DFT results

Ba2MnTeO6 [Fm-3m] | SevenNet-l3i5 (machine-learned potential) (remark: not the ground state) | lowest optical phonon at the zone centre (negative if imaginary): 80.60 cm⁻¹
SrCu2SiS4 [I-42m], +1.2% (001) biaxial strain | HSE06 hybrid DFT | calculated band gap: 2.45 eV; vs observed: unstrained SrCu2SiS4 (P3121): band gap = 3.04 eV (powder, 295 K, diffuse reflectance)
AuPd3In2 [Amm2] | DFT (PBEsol) | density of states within about 0.2 eV of the Fermi level: 0.311 states/eV per atom | shear modulus (Hill average): 34.73 GPa | Young's modulus (Hill average): 96.82 GPa | Drude plasma energy (mean over directions): 5.584 eV | resistivity times mean free path, ρλ (mean over directions): 14.18 10⁻¹⁶ Ω m² | Poisson's ratio (Hill average): 0.394
BeZnTe2 [P3m1] | DFT (PBEsol) | elastic Debye temperature: 265.0 K
SnMoO4 [I41md] | DFT (PBEsol) (remark: not the ground state) | density of states within about 0.4 eV of the Fermi level: 0.290 states/eV per atom | spin polarisation near the Fermi level: 29.67 % | shear modulus (Hill average): 90.20 GPa | Young's modulus (Hill average): 237.7 GPa | elastic constant C11: 423.4 GPa | elastic constant C12: 28.34 GPa
TiTa2Mo6 [P-31m] | DFT (PBEsol) (remark: doubtful: the average over energy may be far from the value at the Fermi level itself, and can even change the other way) | density of states within about 0.2 eV of the Fermi level: 0.652 states/eV per atom
Zr8LiPdAg2 [I4/mmm] | PET-OMat-S (machine-learned potential) | lowest optical phonon at the zone centre (negative if imaginary): 68.74 cm⁻¹
Hf2GeN [P63/mmc] | DFT (PBEsol) | calculated band gap: 0.00 eV